Calculated properties

PBEsol+DMFT at 600 K predicts that ZnNiRuO₄ (No. 44) has a relative spectral weight of the magnetic ions at the poorer edge of that gap of 0.00 %.
r²SCAN+rVV10 gives CuC (No. 164) a volume per atom of 10.0 Å³ per atom.
r²SCAN gives GaSi₅ (No. 164) a volume per atom of 20.7 Å³ per atom.
HSE06 gives Li₂MnSiO₄(O₂) (No. 11) a volume per atom of 9.3 Å³ per atom.
the learned potential PET-MAD, at its own relaxed structure and not DFT's gives RbInGeCl₆ (No. 146) a volume V after geometry optimisation with a machine-learned force field of 32.18 Å³ per atom, a MLIP formation energy (MLIP-relaxed structures) of -1.387 eV atom⁻¹ and an energy relative to competing phases from a machine-learning potential at its own optimized geometries of 76 meV per atom.
r²SCAN predicts that the (10-2) surface of Rb6Co2O7 (P21/c) has a valence band maximum below the vacuum level of 3.05 eV.
r²SCAN+DMFT at 600 K with a fixed double counting, paramagnetic predicts that CoCu (P-3m1) (double counting: fixed, bands: r2scan, kelvin: 600) has a DMFT-calculated electronic gap of the paramagnet of 0.0 eV, a maximum persistent local moment μ_loc (one Cartesian component, paramagnetic DMFT) of 0.55 μ_B and a largest equal-time local moment ⟨m_z²⟩^(1/2) from dynamical mean-field theory (DMFT) of 1.53 μ_B.
r²SCAN+U+rVV10 gives CoSnWO6 (P-31c) a formation energy of -1.80 eV atom⁻¹.
r²SCAN+rVV10 gives ZnAl2GeSe6 (P-31m) a density of 5.19 g cm⁻³, an E_compound − E_competing phases of 168 meV per atom, a cohesive energy of 3.55 eV atom⁻¹ and a N(E_F) of 0.08 per eV per atom.
r²SCAN predicts that Sc₇Pd₃H₈ (No. 123) has a shear modulus of elasticity of 50 GPa and a Young's modulus of 131 GPa.
r²SCAN+rVV10 predicts that a K₂AsSe₃(010) slab (No. 12) has a surface energy σ of 0.26 J/m².
r²SCAN+rVV10 gives CuTiO₂(SeO₃) (No. 2) a density of 4.45 g cm⁻³ and a cohesive energy of 4.96 eV atom⁻¹.
r²SCAN+U gives MgFeHfVO₆ (No. 146) a magnetic moment of 0.30 μ_B/atom.
r²SCAN gives a ScIrZnGa(100) slab (No. 216) a surface energy σ of 1.21 J/m².
r²SCAN gives TiCu₃Si₃ (No. 63) a volume per atom of 12.9 Å³ per atom.
r²SCAN predicts that FeGa2Ge (P42nm) has a shear modulus of elasticity of 69 GPa and a Young's modulus of 173 GPa.
r²SCAN predicts that a Nb₄BeSi(211) slab (No. 124) has an E_vac − E_F of 4.22 eV.
HSE06 predicts that ScTeI (Pmmn) has a calculated E_gap of 1.40 eV.
r²SCAN+U+rVV10 gives FeTiSnO₆ (No. 8) a formation energy of -2.15 eV atom⁻¹.
r²SCAN+U gives LiFeGeO4 (Pc) a shear modulus of elasticity of 28 GPa and a Young's modulus of 71 GPa.
r²SCAN predicts that a V₂Fe₄ZnSi(103) slab (No. 123) has a surface energy σ of 2.45 J/m².
r²SCAN gives Hf₂TaC₂N (No. 166) a volume per atom of 11.7 Å³ per atom.
r²SCAN gives Hf₆V₂Ge (No. 187) a magnetic moment of 0.00 μ_B/atom.
r²SCAN gives scheelite-type strontium molybdate(VI) a volume per atom of 14.6 Å³ per atom. In experiments on SrMoO4 (I41/a), the volume is 14.55 Å³/atom (diffraction).